Calculated properties

With HSE06, we obtain for the random-alloy phase of Ba₂V₁.₅As₀.₅O₇ in P-1, triclinic a calculated band gap of 5.18 eV.
With HSE06, we obtain for the random-alloy phase of Mg₀.₁₀₄Zn₀.₈₉₆Se in P6₃mc, hexagonal a calculated band gap of 2.61 eV.
Calculations on a random alloy of CaV0.75Ti0.25O3 in Pnma with HSE06 yield a calculated band gap of 1.74 eV.
With HSE06, we obtain for the random-alloy phase of Al₀.₉₂₃B₀.₀₇₇As in F-43m, cubic a calculated band gap of 2.00 eV.
Calculations on the random-alloy phase of Mg₀.₂₅Zn₀.₇₅SiP₂ in I-42d, tetragonal with HSE06 yield a calculated band gap of 2.00 eV.
With r2SCAN+rVV10, we obtain for vacancy-ordered double perovskite Cs₂PtBr₆ a calculated band gap of 1.46 eV. Experimentally, Cs2PtBr6 (Fm-3m) has an optical gap of 1.88 eV (powder).
With HSE06, we obtain for the random-alloy phase of ZnO₀.₉₆₄Se₀.₀₃₆ in P6₃mc, hexagonal a calculated band gap of 2.27 eV.
Calculations on the random-alloy phase of Ag₀.₇₃₃Cu₁.₂₆₇ZnSnS₄ in I-42m, tetragonal with HSE06 yield a calculated band gap of 1.12 eV.
With HSE06, we obtain for the random-alloy phase of Zn₀.₂₅Fe₀.₇₅Cr₂O₄ in Fd-3m, cubic a calculated band gap of 2.72 eV.
With HSE06, we obtain for the random-alloy phase of LaGdO₃ in Ia-3, cubic a calculated band gap of 5.01 eV.
Calculations on the random-alloy phase of SrHf₀.₆₂₅Zr₀.₃₇₅O₃ in I4/mcm, tetragonal with HSE06 (remark: The cell didn't keep the structure that is given, since the atoms of one kind of site moved 0.35 Å together, so its values are those of a distorted form) yield a calculated band gap of 5.57 eV.
With HSE06, we obtain for the random-alloy phase of Y₁.₈Sc₀.₂Si₂O₇ in C2/m, monoclinic a calculated band gap of 6.61 eV.
With HSE06, we obtain for the random-alloy phase of HfSe₁.₈₅₂O₀.₁₄₈ in P-3m1, trigonal (remark: The cell didn't keep the structure that is given, since its atoms moved up to 0.9 Å from their sites, so its values are those of a distorted form) a calculated band gap of 1.31 eV.
Calculations on the random-alloy phase of B₀.₉₆₉Ga₀.₀₃₁N in F-43m, cubic with HSE06 yield a calculated band gap of 5.71 eV.
Calculations on the random-alloy phase of La₂MgRh₀.₂₅Ti₀.₇₅O₆ in P2₁/c, monoclinic with HSE06 yield a calculated band gap of 1.79 eV.
With r2SCAN+rVV10, we obtain for NbTeSe in P3m1, trigonal a calculated band gap of 0.00 eV.
With r2SCAN+rVV10, we obtain for C₁₂H₁₈Cu₄I₄N₄ in P-1, triclinic a calculated band gap of 2.82 eV.
Calculations on the random-alloy phase of MgGe₀.₂₅Si₀.₇₅As₂ in I-42d, tetragonal with HSE06 yield a calculated band gap of 1.83 eV.
With HSE06, we obtain for a random alloy of CaV1.5Al0.5O4 in P21/c a calculated band gap of 2.66 eV.
Calculations on Au₂(Se₂O₅)(SeO₃)₂ in C2/c, monoclinic with r2SCAN yield a calculated band gap of 1.94 eV.
Calculations on the random-alloy phase of GdV₀.₇₅Ga₀.₂₅O₃ in Pnma, orthorhombic with HSE06 yield a calculated band gap of 2.49 eV.
Calculations on the random-alloy phase of ZnMgPN₃ in Cmc2₁, orthorhombic with HSE06 yield a calculated band gap of 4.55 eV.
With HSE06, we obtain for the random-alloy phase of CdSn₀.₇₃₃Si₀.₂₆₇P₂ in I-42d, tetragonal a calculated band gap of 1.54 eV.
Calculations on UNiGa in P-62m, hexagonal with r2SCAN yield a calculated band gap of 0.00 eV. Experiment gives it a band gap of 0 eV (a metal, no gap).
With r2SCAN+U, we obtain for Ca₂VO₃ in P-3m1, trigonal a calculated band gap of 2.32 eV.
With HSE06, we obtain for a random alloy of ZnTe0.489S0.511 in F-43m a calculated band gap of 2.25 eV.
Calculations on PdSO₃ in P2₁/m, monoclinic with r2SCAN+rVV10 yield a calculated band gap of 1.72 eV.
With r2SCAN, we obtain for CaAl₁₂O₁₉ in P6₃/mmc, hexagonal a calculated band gap of 5.42 eV.
Calculations on ZnNiTe in R3m, rhombohedral with r2SCAN+rVV10 yield a calculated band gap of 0.00 eV.
With HSE06, we obtain for the random-alloy phase of LaTi₀.₆₂₅Y₀.₃₇₅O₃ in Pnma, orthorhombic a calculated band gap of 2.16 eV.
With HSE06, we obtain for the random-alloy phase of Cu₂Zn₀.₅Fe₀.₅SiS₄ in Pmn2₁, orthorhombic a calculated band gap of 2.41 eV.
Calculations on O3-NaTiS₂ in R-3m, rhombohedral with r2SCAN yield a calculated band gap of 0.00 eV.